DFT results

half-Heusler TiIrAs in F-43m, at 4 GPa / HSE06 / unit-cell edge length a 5.838 Å / density 10.52 g/cm³ / average nearest-neighbor distance 2.528 Å / distance from iridium to the closest atom in its first coordination shell 2.528 Å / longest center-to-vertex distance in the Ir coordination polyhedron 2.528 Å / volume strain εV -1.949 %
Hf2ZrGa3Al6 in Fmmm, #69 / r2SCAN / unit-cell edge length a 5.503 Å / cell length b 9.053 Å / unit-cell edge length c 16.53 Å / density 6.609 g/cm³ / average nearest-neighbor distance 2.749 Å / distance from aluminum to the closest atom in its first coordination shell 2.749 Å
YOsGe3 in I4mm / r2SCAN / unit-cell edge length a 4.361 Å / unit-cell edge length c 10.08 Å / density 8.608 g/cm³ / average nearest-neighbor distance 2.536 Å
Ti6PdIn in Pm-3, #200 / r2SCAN / unit-cell edge length a 5.137 Å / density 6.228 g/cm³ / average nearest-neighbor distance 2.580 Å
Cu4SnGeS6 in Cm, #8 / PBEsol / unit-cell edge length a 6.491 Å / cell length b 11.23 Å / unit-cell edge length c 6.493 Å / density 4.714 g/cm³ / average nearest-neighbor distance 2.269 Å / lattice parameter β (conventional cell) 108.3 degrees
TiMoSi2 in Pmm2 / PBEsol / unit-cell edge length a 3.066 Å / cell length b 3.998 Å / unit-cell edge length c 4.660 Å / density 5.813 g/cm³ / average nearest-neighbor distance 2.600 Å
WReSSe3 in Pmn21, #31 / r²SCAN+rVV10 / unit-cell edge length a 3.226 Å / cell length b 5.705 Å / unit-cell edge length c 12.95 Å / density 8.907 g/cm³ / average nearest-neighbor distance 2.442 Å / average bond length from S to its 3 closest atoms 2.386 Å
BaCu2GeS4 in P3121, #152, at 3 GPa / r2SCAN / unit-cell edge length a 6.135 Å / unit-cell edge length c 15.26 Å / density 4.660 g/cm³ / average nearest-neighbor distance 2.346 Å / distance from barium to the closest atom in its first coordination shell 3.109 Å / longest center-to-vertex distance in the Ba coordination polyhedron 3.932 Å; vs measured: BaCu2GeS4 (P3121) at ambient pressure: a = 6.209 Å (single crystal, 296 K, single-crystal X-ray diffraction); BaCu2GeS4 (trigonal) at ambient pressure: density 4.43 g/cm³ (calculated from X-ray cell)
indium arsenate in Cmmm, #65 / HSE06 / unit-cell edge length a 6.413 Å / cell length b 6.820 Å / unit-cell edge length c 2.996 Å / density 6.432 g/cm³ / average nearest-neighbor distance 1.867 Å / average bond length from In to its 6 closest atoms 2.126 Å
Hf2TiSe4Te2 in P3m1, #156 / r²SCAN+D3(BJ) / unit-cell edge length a 3.756 Å / unit-cell edge length c 19.15 Å / density 6.925 g/cm³ / average nearest-neighbor distance 2.674 Å / distance from hafnium to the closest atom in its first coordination shell 2.642 Å / longest center-to-vertex distance in the Hf coordination polyhedron 2.866 Å
NbAu3 in P4/nmm, #129 / r2SCAN / unit-cell edge length a 3.478 Å / unit-cell edge length c 11.74 Å / density 15.98 g/cm³ / average nearest-neighbor distance 2.862 Å
NbVW2 in F-43m, #216 / r2SCAN / unit-cell edge length a 6.309 Å / density 13.53 g/cm³ / average nearest-neighbor distance 2.732 Å
MgCuP in P4/nmm, #129 / r2SCAN / unit-cell edge length a 3.823 Å / unit-cell edge length c 6.124 Å / density 4.410 g/cm³ / average nearest-neighbor distance 2.483 Å
delta-gallium selenide / r²SCAN+D3(BJ) / unit-cell edge length a 3.755 Å / unit-cell edge length c 32.19 Å / density 5.027 g/cm³ / average nearest-neighbor distance 2.443 Å / distance from gallium to the closest atom in its first coordination shell 2.430 Å / longest center-to-vertex distance in the Ga coordination polyhedron 2.456 Å; vs measured: a = 3.755, c = 31.99 Å (4-layer polytype, crystal structure determination); GaSe (hexagonal, layered): density 5.03 g/cm³
Ca2SnTe3 in P-3m1 / HSE06 / unit-cell edge length a 4.512 Å / unit-cell edge length c 11.12 Å / density 4.926 g/cm³ / average nearest-neighbor distance 3.195 Å / average bond length from Te to its 6 closest atoms 3.197 Å
Sb2Te2SeS in P-1, #2 / PBEsol / unit-cell edge length a 7.307 Å / cell length b 7.557 Å / unit-cell edge length c 7.787 Å / density 5.887 g/cm³ / average nearest-neighbor distance 2.617 Å
Mg3Zn2O5 in R-3m, #166, at 2 GPa / r2SCAN / unit-cell edge length a 2.983 Å / unit-cell edge length c 36.40 Å / density 5.038 g/cm³ / average nearest-neighbor distance 2.096 Å / distance from magnesium to the closest atom in its first coordination shell 2.085 Å / longest center-to-vertex distance in the Mg coordination polyhedron 2.101 Å
SnGe2Si in Pmm2, #25 / r2SCAN / unit-cell edge length a 4.115 Å / cell length b 4.134 Å / unit-cell edge length c 5.867 Å / density 4.859 g/cm³ / average nearest-neighbor distance 2.493 Å / average bond length from Si to its 2 closest atoms 2.452 Å
D022 VAl3 in I4/mmm / r2SCAN / unit-cell edge length a 3.744 Å / unit-cell edge length c 8.241 Å / density 3.791 g/cm³ / average nearest-neighbor distance 2.648 Å / distance from vanadium to the closest atom in its first coordination shell 2.648 Å / longest center-to-vertex distance in the V coordination polyhedron 2.784 Å; vs measured: a = 3.777, c = 8.324 Å (powder X-ray diffraction)
Zr2S2SeTe in P3m1, #156 / r²SCAN+rVV10 / unit-cell edge length a 3.768 Å / unit-cell edge length c 12.42 Å / density 4.927 g/cm³ / average nearest-neighbor distance 2.663 Å
AlB2P3 in P3m1, #156 / r2SCAN / unit-cell edge length a 3.409 Å / unit-cell edge length c 8.614 Å / density 2.711 g/cm³ / average nearest-neighbor distance 2.029 Å / distance from phosphorus to the closest atom in its first coordination shell 1.966 Å / longest center-to-vertex distance in the P coordination polyhedron 2.066 Å
CaRuO4 in I41/a, #88, (001) biaxial strain, ε = +1% / HSE06 / unit-cell edge length a 5.257 Å / unit-cell edge length c 11.48 Å / density 4.293 g/cm³ / average nearest-neighbor distance 1.880 Å / distance from oxygen to the closest atom in its first coordination shell 1.761 Å / longest center-to-vertex distance in the O coordination polyhedron 1.761 Å
Be2Zn3Se5 in R3m, #160 / HSE06 / unit-cell edge length a 3.875 Å / unit-cell edge length c 47.76 Å / density 4.885 g/cm³ / average nearest-neighbor distance 2.333 Å
calcium pyrovanadate in P-1, #2 / r2SCAN / unit-cell edge length a 6.667 Å / cell length b 6.952 Å / unit-cell edge length c 7.022 Å / density 3.370 g/cm³ / average nearest-neighbor distance 1.820 Å; vs measured: a = 6.667, b = 6.92, c = 7.016 Å (X-ray diffraction, on the paper's own axes)
KLi2P in R3m / r2SCAN / unit-cell edge length a 4.332 Å / unit-cell edge length c 17.37 Å / density 1.481 g/cm³ / average nearest-neighbor distance 2.629 Å
delafossite ScCuO2 in R-3m, +1.5% biaxial strain in the (11-20) plane / HSE06 / unit-cell edge length a 3.251 Å / unit-cell edge length c 17.31 Å / density 4.475 g/cm³ / average nearest-neighbor distance 1.922 Å / distance from oxygen to the closest atom in its first coordination shell 1.855 Å / longest center-to-vertex distance in the O coordination polyhedron 1.855 Å; vs measured: unstrained ScCuO2 (delafossite, R-3m): a = 3.22, c = 17.099 Å
SrBe2PAs in I4mm, #107 / PBEsol / unit-cell edge length a 3.710 Å / unit-cell edge length c 12.50 Å / density 4.081 g/cm³ / average nearest-neighbor distance 2.435 Å
ZrTiPt2Si2 in P-4m2, #115 / r2SCAN / unit-cell edge length a 4.235 Å / unit-cell edge length c 5.995 Å / density 9.042 g/cm³ / average nearest-neighbor distance 2.580 Å / distance from platinum to the closest atom in its first coordination shell 2.551 Å / longest center-to-vertex distance in the Pt coordination polyhedron 2.639 Å
Ba2CuO3 in Immm / r2SCAN / unit-cell edge length a 3.801 Å / cell length b 4.117 Å / unit-cell edge length c 13.05 Å / density 6.281 g/cm³ / average nearest-neighbor distance 2.195 Å / distance from copper to the closest atom in its first coordination shell 1.914 Å
B5P2AsBi2 in C2, at 10 GPa / r2SCAN / unit-cell edge length a 10.76 Å / cell length b 4.835 Å / unit-cell edge length c 7.607 Å / density 7.190 g/cm³ / average nearest-neighbor distance 2.008 Å / distance from bismuth to the closest atom in its first coordination shell 2.266 Å
strontium selenate in I41/a, #88, (001) biaxial strain, ε = -1.5% / r2SCAN / unit-cell edge length a 5.158 Å / unit-cell edge length c 12.35 Å / density 4.661 g/cm³ / average nearest-neighbor distance 1.798 Å / distance from selenium to the closest atom in its first coordination shell 1.644 Å / longest center-to-vertex distance in the Se coordination polyhedron 1.644 Å; vs measured: unstrained SrSeO4 (orthorhombic): density 4.25 g/cm³ (298 K)
TaVO5 in P-1, #2 / PBEsol / unit-cell edge length a 4.763 Å / cell length b 5.396 Å / unit-cell edge length c 6.541 Å / density 6.712 g/cm³ / average nearest-neighbor distance 1.794 Å